MACE-MPA-0 (machine-learned potential) run on Mn3CuN (P-4m2) (remark: doubtful) finished: volume = 11.1 Å³/atom
r2SCAN+rVV10 run on orthorhombic ordered Al0.5Ga0.5As0.5P0.5 (#25), (010) biaxial strain, ε = -2.4% finished: volume = 20.7 Å³/atom
PBEsol run on Sr3TiRuO7 (I4mm), -4.5% biaxial strain in the (110) plane finished: volume = 12.0 Å³/atom
CHGNet 0.3.0+D3(BJ) (machine-learned potential) run on tetragonal NbF5 (#87) finished: volume = 14.4 Å³/atom; vs measured: NbF5 (C2/m): volume = 14.72 Å³/atom (diffraction)
PBE run on Na2FeO4 (Cmcm), -0.8% biaxial strain in the (001) plane finished: volume = 14.1 Å³/atom
r2SCAN run on tetragonal PbSnTe2 (#123), +1.6% strain applied along the [001] axis finished: volume = 34.2 Å³/atom
r2SCAN run on monoclinic Ag2In (#8) finished: volume = 19.0 Å³/atom
PET-MAD-S 1.6+D3(BJ) (machine-learned potential) run on YCuTe2 (P3m1), +1.2% biaxial strain in the (10-10) plane finished: volume = 27.9 Å³/atom
PBEsol run on hexagonal Ti (#191) finished: volume = 16.4 Å³/atom; vs measured: Ti (P63/mmc): volume = 17.64 Å³/atom (diffraction)
MACE-MPA-0 (machine-learned potential) run on monoclinic ordered Ga1.5Al0.5O3 (#8), (100) biaxial strain, ε = +1% finished: volume = 10.6 Å³/atom
PBE run on WMoO6 (Amm2), -1.5% uniaxial strain along [010] finished: volume = 14.4 Å³/atom
PET-OMat-S (machine-learned potential) run on trigonal Sn2HgSeTe2 (#156) finished: volume = 29.8 Å³/atom